Computed values

Compound; Symmetry; Functional; Cell volume per atom [Å³/atom]; expt.
La2SiP4; P21/m; r2SCAN; 23.0; -
AcBa2NaSe4; P2/m; r²SCAN+rVV10; 33.1; -
AcCe2Na3S6; C2/m; r²SCAN+rVV10; 25.3; -
LaAg8Te6; R-3; r²SCAN+rVV10; 26.2; -
CuBiOTe; P4/nmm; r2SCAN; 19.5; -
Y2Ir4ZnGa3; P-4m2; r2SCAN; 17.9; -
Sb3Se4; C2/m; r²SCAN+rVV10; 27.6; -
W2Tl2O7; P21/c; r2SCAN; 15.4; -
PtCa2SrBa; P4/mmm; r2SCAN; 40.5; -
LiTiMoO4; Cmcm; r²SCAN+U; 11.6; -
Co2TbGe2; I4/mmm; r2SCAN; 15.8; volume = 15.99 Å³/atom (diffraction)
Ga3InSc5; P63/mcm; r2SCAN; 20.4; -
ScAu3Al7; R-3c; r2SCAN; 17.4; -
PtPdTe3; R-3; r²SCAN+rVV10; 24.7; -
SnAgLaTe3; Cmcm; r²SCAN+rVV10; 31.2; -
AgHf2ScN; P4/mmm; r2SCAN; 17.0; -
LiTl2NpCl6; P21/c; r²SCAN+U; 28.2; -
Ir3Ge4; C2/m; r2SCAN; 17.6; -
UPTe; I4/mmm; r2SCAN; 24.4; volume = 23.85 Å³/atom (diffraction)
NiCu2O4; C2/c; r²SCAN+U; 9.7; -
KS2; I-42d; r²SCAN+rVV10; 27.8; -
In2Rh2Ca; P4/mbm; r2SCAN; 19.0; -
CuPt3Si5; C2/c; r2SCAN; 15.7; -
Mg5BaSi2; Immm; r2SCAN; 23.9; -